Computed values

Compound, Space group, System, Theory, Calculated min. direct gap [eV], experimental value
ordered In0.75Ga0.25Se0.5S0.5, "R3m, #160", -1% biaxial strain in the (0001) plane, MGGAC, 2.056, -
delafossite CuGaO2, -, -, DFT-HSE06, 3.796, "CuGaO2 (Pna21): optical gap 1.47 eV (at an unstated temperature, by diffuse reflectance, on a powder)"